Calculated properties

[PET-MAD-S 1.6+D3(BJ) (machine-learned potential)] orthorhombic Al3InP2AsSb (Pmm2, #25): polycrystalline P-wave velocity = 5.363 km/s, S-wave velocity of the polycrystalline material = 2.980 km/s, elastic Debye temperature θ_D = 342.0 K
[hybrid DFT (HSE06)] MnTiP2 (P-3m1): highest spin moment of any atom = 3.444 μB
[DFT (PBE)] trigonal Ga2NAs (P3m1, #156), Ge_As (site 1 of 4), 8.33% Ge: near-Fermi-level density of states (DOS, window half-width ≈ 0.4 eV) = 0.127 states/eV per atom
[DFT (PBEsol)] luzonite AlGa3As4 (P-43m): mixing enthalpy with respect to F-43m AlAs and F-43m GaAs = 2.610 meV atom⁻¹
[DFT (PBEsol)] NbVO5 (Cc), neutral Cu interstitial, 28-atom cell, from the pure elements: defect formation enthalpy ΔH_f = 0.76 eV
[DFT (LDA)] orthorhombic PdNiGe2(100) (Pmn2_1, #31), 3.5 Å film: work function = 4.96 eV
[PBE0@PBE] rhombohedral Al2PAs (R3m, #160): computed E_g = 2.69 eV
[DFT (PBE)] trigonal Ni2AuInBi (P3m1, #156), neutral V_Ni (next to 3 Au, 2 Bi, 3 In and 3 Ni), 30-atom cell: near-Fermi-level density of states (DOS, window half-width ≈ 0.4 eV) = 0.459 states/eV per atom
[PBE+D3(BJ)] monoclinic BiSbTe3 (Cm, #8), As_Te (next to 1 Bi and 2 Sb), 8.33% As: near-Fermi-level density of states (DOS, window half-width ≈ 0.4 eV) = 0.245 states/eV per atom
[DFT (PBEsol)] paratellurite (TeO2), (001) slab, 5.6 Å film: IP = 5.92 eV
[DFT (r2SCAN)] orthorhombic LaCoNi4 (Cmmm, #65) (remark: doubtful: it includes the strain energy of another functional's geometry): ΔE_f = -0.18 eV/atom [measured: LaCoNi4 (CaCu5 type, P6/mmm): formation enthalpy = -147.3 kJ/mol, or -0.2544 eV/atom (298 K)]
[DFT (LDA)] MnGe (P213), (001) surface, 9.4 Å film: computed E_g = 0.00 eV [measured: bulk MnGe (P213): band gap = 0 eV (a metal, no gap)]
[MACE-MPA-0 (machine-learned potential)] NiAl2 (Immm): atomic volume = 13.3 Å³/atom
[PET-MAD-S 1.6+D3(BJ) (machine-learned potential)] Bi2BrI2Cl3, atomically thin sheet: enthalpy of mixing from the two-dimensional end members Bi2BrI5 and Bi2BrCl5 of the same structure type = 6.216 meV atom⁻¹
[DFT (PBE)] rhombohedral ZrTaB2 (R-3m, #166), Cl_B, 7.14% Cl: near-Fermi-level density of states (DOS, window half-width ≈ 0.4 eV) = 0.280 states/eV per atom
[hybrid DFT (HSE06)] rhombohedral Cd2Zn2SnGe3O12 (R3, #146): computed E_g = 3.45 eV
[DFT (PBE)] Ta2MoN3 (R32): ΔE_f = -1.08 eV/atom
[DFT (PBE)] monoclinic Y2Sc2AlN5 (Cm, #8): modulus of rigidity (Hill average) = 98.03 GPa, VRH Young's modulus = 245.6 GPa, VRH Poisson's ratio = 0.253
[SevenNet-0 (machine-learned potential)] tetragonal Na2TaNbO6 (P4/mmm, #123): mixing enthalpy with respect to Pm-3m NaTaO3 and Pm-3m NaNbO3 = 0.888 meV atom⁻¹
[DFT (PBEsol)] orthorhombic Ta2AsP(010) (Imm2, #44), 6.8 Å film: work function = 4.63 eV
[WC] hexagonal Li2SeS (P6_3mc, #186): computed E_g = 0.41 eV
[DFT (PBE)] orthorhombic VNbO4 (Imm2, #44), F_O (next to 1 Nb and 2 V), 25% F: total spin magnetic moment of the cell = 2.944 μB, highest spin moment of any atom = 1.749 μB
[DFT (PBEsol)] In3P2Sb (P3m1): ΔE_f = -0.11 eV/atom
[DFT (PBE)] chalcopyrite ZnGeAs2: atomic volume = 23.5 Å³/atom [measured: volume = 22.40 Å³/atom (diffraction)]
[DFT (PBE)] rosiaite-type CaSb2O6(11-20), 7.9 Å film (remark: doubtful: it includes the strain energy of another functional's geometry): surface energy per unit area = 1.28 J/m²
[DFT (PBE)] ScHgGaO4 (R3m), (11-20) surface, 8.3 Å film: IP = 5.74 eV
[r2SCAN+D3(BJ)] rock-salt HfC (Fm-3m): near-Fermi-level density of states (DOS, window half-width ≈ 0.4 eV) = 0.114 states/eV per atom
[SevenNet-0 (machine-learned potential)] trigonal Cd2Zn6S7Se (P3m1, #156), neutral V_Cd (next to 3 S and 1 Se), 48-atom cell, from the pure elements: defect formation enthalpy ΔH_f = 2.60 eV
[DFT (PBEsol)] Hf3N2O3 (Cmcm): atomic volume = 13.8 Å³/atom
[DFT (PBE)] orthorhombic Ti3CoPd2Ge3(110) (Amm2, #38), 3.5 Å film: near-Fermi-level density of states (DOS, window half-width ≈ 0.2 eV) = 0.929 states/eV per atom
[DFT (PBEsol)] FeNbO4 (Cmmm), N substituting for O (next to 2 Fe and 1 Nb), under +2% of biaxial strain in the (001) plane ({001} on the underlying tetragonal axes), 1 in 16 (remark: not the ground state): lattice parameter along the a axis = 6.659 angstrom, b = 6.833 angstrom, lattice parameter c = 2.959 angstrom, doped-site bond distance d_avg, averaged over the 3 nearest neighbours = 1.905 angstrom, atomic volume change ΔΩ/Ω_0 = -1.185 %
[PBE+D3(BJ)] monoclinic Bi2ScSbS3Te3 (Cm, #8): m_h* (harmonic average over directions) = 0.238 mₑ, mixing enthalpy with respect to Cm Bi2Sb2S3Te3 and Cm Bi2Sc2S3Te3 = -15.60 meV atom⁻¹